First-principles data

Experiment gives VB (Cmcm) a volume of 9.43 Å³/atom (diffraction). We ran HISS on CrB-type VB and found that its atomic volume is 9 Å^3/atom.